K3In2As3 (Cmce): theory against experiment

Volume: calculated: r2SCAN+rVV10 30.83 Å³/atom | measured: 31.15 Å³/atom (diffraction)